* LiGe3P3 (space group Pmc21): SevenNet-l3i5 (machine-learned potential) V/N 20.8 Å³/atom
* InCuI4 (space group No. 166): MACE-MPA-0 (machine-learned potential) V/N 38.0 Å³/atom
* AlGa2As3 (space group No. 156): PBEsol V/N 22.8 Å³/atom
* BaCaO2 (space group P-6m2): r²SCAN+D3(BJ) V/N 17.0 Å³/atom
* SnNbSr2O6 (space group No. 123): PBEsol V/N 13.4 Å³/atom
* LiAsF6 (space group R-3), -2% uniaxial strain along [11-20]: LDA V/N 10.3 Å³/atom
* zinc-blende HgSe (space group F-43m): LDA V/N 27.9 Å³/atom [experiment: volume = 28.15 Å³/atom (diffraction)]
* HfSi2N4 (space group No. 6): MACE-MPA-0 (machine-learned potential) V/N 12.4 Å³/atom